Calculated properties

According to r²SCAN+SOC, Au2 Ca6 Cu10 Ga9 Mg3 (space group P2, no. 3) (far configuration) has a DOS within ~0.4 eV of EF of 0.430 states/eV per atom.
At the PET-OMat-S (machine-learned potential) level, rubidium potassium selenide (RbKSe5) (space group Cm, no. 8) shows a volume per atom of 31.6 Å3/atom.
According to SevenNet-0 (machine-learned potential), the neutral point defect Cu_{In} in Mg-Cu-In compound MgCuIn4 (space group I4/mcm, no. 140) (24-atom supercell, referenced to the pure elements) has a ΔEf of 0.31 eV.
At the PET-OMat-S (machine-learned potential) level, a (110)-oriented surface of Ru-Ni-Al compound RuNi3Al4 (space group P4/mmm, no. 123) (d_slab = 10.4 Å) shows a surface energy per unit area of 1.70 J/m².
According to vdW-DF-C09, a (100)-oriented surface of rubidium silver oxide (RbAgO2) (space group C2/c, no. 15) (d_slab = 13.1 Å) has an E_vac − E_VBM of 3.82 eV.
At the r²SCAN level, sodium terbium sulfide (NaTbS2) (space group R-3m, no. 166) shows a magnetization M of 1.50 μB per atom.
Experimentally, Fe (δ, Im-3m) has a mean surface energy of 2.08 J/m² (solid at melting point). At the MEAM (force field) level, a (10-10)-oriented Fe surface (space group P6/mmm, no. 191) (d_slab = 4.5 Å) shows a surface energy per unit area of 1.98 J/m².
At the r²SCAN level, the point defect Ga_{Si} in lanthanum rhodium silicide (La2RhSi3) (space group P6/mmm, no. 191) (1-in-12 replacement) shows a ΔE_sub of 0.43 eV.
At the r²SCAN+SOC level, Nb substituting for In in L12 Pt3In (space group Pm-3m) (1 in 8) shows a DOS within ~0.4 eV of EF of 0.571 states/eV per atom.
At the HSE06 level, the point defect Al_{Si} (site 1 of 3) in yttrium iridium silicide (Y2Ir3Si5) (space group C2/c, no. 15) (1-in-20 replacement) (remark: doubtful: it includes the strain energy of another functional's geometry) shows a ΔE_sub of 0.28 eV.
At the PBEsol level, a (11-20)-oriented surface of lithium calcium silver phosphide (Li2CaAg2P2) (space group R-3m, no. 166) (d_slab = 10.6 Å) shows a surface energy per unit area of 0.98 J/m².
At the PBEsol level, the (10-10) surface of Sr2PtIn6 (space group P-3m1) (5.7 Å film) (remark: doubtful) shows a DOS within ~0.2 eV of EF of 0.480 states/eV per atom.
As measured, bulk As1 Na1 S2 (P21/c) has a band gap of 2.23 eV. At the rSCAN level, a (001)-oriented As1 Na1 S2 surface (space group C2/c, no. 15) (d_slab = 11.0 Å) shows a theoretical direct gap Eg,dir of 1.417 eV.
According to r²SCAN, In substituting for Sn (site 1 of 2) in Sn2GeSi11 (space group Cm) (1 in 6) has a unit cell dimension a of 6.852 Å, a b of 3.952 Å, a lattice constant c of 23.02 Å, an avg. dopant–NN distance (4 neighbors) of 2.526 Å and an atomic volume change ΔΩ/Ω0 of -0.217 %.
According to HSE06, a two-dimensional (2D) nanosheet of ordered PtS0.5Se1.5 (remark: doubtful) has an electron affinity (EA) of 4.39 eV.
According to r²SCAN+rVV10, the point defect Zn_{Cu} in rhodium copper selenide (RhCuSe4) (space group P2/m, no. 10) (1-in-4 replacement) has a DOS within ~0.4 eV of EF of 0.279 states/eV per atom.
According to HSE06, the Y-Au-Zn compound Y3AuZn2 (space group P-3m1, no. 164) (remark: doubtful: it includes the strain energy of another functional's geometry) has a formation energy of -0.57 eV/atom.
At the HSE06 level, the (10-11) surface of MgNi2In4 (space group R-3m) (11.1 Å film) shows a DOS within ~0.2 eV of EF of 0.430 states/eV per atom.
According to PBEsol+DMFT, the Mn-Cr-Co compound Mn3Cr5Co (space group Imm2, no. 44) has a maximum PM-phase persistent d-shell moment of 0.893 μB, a largest instantaneous d-shell magnetic moment of 2.056 μB and a quasiparticle mass renormalisation of 1.884.
According to r²SCAN, the neutral point defect Rb_{i} in rubidium technetium fluoride (Rb2TcF6) (space group P-3m1, no. 164) (27-atom simulation cell) (remark: doubtful: the average over energy may be far from the value at the Fermi level itself, and can even change the other way) has a DOS within ~0.4 eV of EF of 0.897 states/eV per atom.
According to r²SCAN, a neutral As vacancy (next to 1 As, 2 Au and 1 Ni) in NiAu3As8 (space group R-3) (24-atom cell, from the pure elements) has a ΔEf of 1.33 eV.
According to r²SCAN, the point defect Mo_{W} in hafnium tungsten silicide (HfWSi) (space group Pnma, no. 62) (Mo doping level: 25%) has a DOS within ~0.4 eV of EF of 0.384 states/eV per atom.
According to PBEsol+DMFT, a (100) surface slab of calcium cobalt silicide (CaCo2Si2) (t ≈ 10 Å, outermost Co atoms replaced with Pd) has a maximum PM-phase persistent d-shell moment of 0.169 μB, a largest instantaneous d-shell magnetic moment of 1.369 μB and a quasiparticle mass renormalisation of 1.196.
According to LDA, a (11-20) film of BaTiF6 (about 7 Å thick, with Br for the outermost F) has a theoretical direct gap Eg,dir of 1.971 eV.